First-principles data

Compound & Space group & Case & experiment & Method & Result \\
\hline
GaSrLiN₂ & P2/m & - & GaSrLiN2 (monoclinic): density = 4.914 g/cm³ (173 K, calculated from X-ray cell) & r2SCAN+rVV10 & calculated density 4.98 g cm⁻³; decomposition energy (negative if stable) 50 meV/atom; cohesive energy (E_coh) 4.00 eV per atom \\
ThGeTe & I4/mmm & - & - & r2SCAN+D4 & magnetic moment per atom 0.00 μB/atom \\
RbHClF & Ima2 & - & - & G0W0@r2SCAN & lowest direct QP gap from one-shot GW starting from r2SCAN 8.62 eV; Eg,dir − Eg (G0W0 on r2SCAN) 0.00 eV \\
Cd2SbI & I-42d & carriers: electrons & - & full matrix elements in PBEsol, on HSE06's bands & μe from full e–ph matrix elements 730 cm²/Vs \\
ThBa₂PoO₆ & P2₁/c & - & - & r²SCAN & smallest principal effective mass of holes 0.63 m_0; hole effective mass in the heaviest direction 0.76 m_0; m*_DOS,h 0.97 m_0; energy separation between the highest and second-highest valence bands at the VBM k-point 0.02 eV; smallest energy separation to the next band among states near the valence band maximum 0.00 eV; abs(Ev↑ − Ev↓) 0.00 eV \\
O'-form phosphorus(V) oxide & - & - & volume = 11.50 Å³/atom (233 K, diffraction) & r²SCAN & atomic volume 11.7 Å³ per atom \\
sodium phosphate dibasic (Na₂HPO₄) & Pmn2₁ & - & Na2HPO4 (P21/m): formation enthalpy = -1749 kJ/mol (298 K) & r²SCAN & ΔHf -2.15 eV per atom \\
In₇LuP₈S₃₂ & C2 & spin-unpolarized & - & r2SCAN+rVV10 & ΔHf -0.55 eV per atom \\
ZnP₃S₃ & P1̄ & - & - & r2SCAN+rVV10 & calculated density 2.79 g cm⁻³; decomposition energy (negative if stable) 33 meV/atom; cohesive energy (E_coh) 3.43 eV per atom \\
MoTi & Fd3̄m & - & - & GGA-PBEsol & magnetic moment per atom 0.00 μB/atom \\
Pa14Ni8Cu42Al & P-6 & - & - & r²SCAN & smallest principal value of the plasma frequency tensor 0.90 eV; ωp (maximum over directions) 1.09 eV; product of bulk resistivity and electron mean free path 56.6 10⁻¹⁶ Ω m²; ρ × λ (best axis) 45.6 10⁻¹⁶ Ω m²; product of bulk resistivity and mean free path along the least favourable axis 64.4 10⁻¹⁶ Ω m²; root mean square Fermi velocity 0.98 10⁵ m/s \\
NbAgCs₂Te₄ & Fddd & - & - & HSE & calculated VBM–CBM gap 1.90 eV \\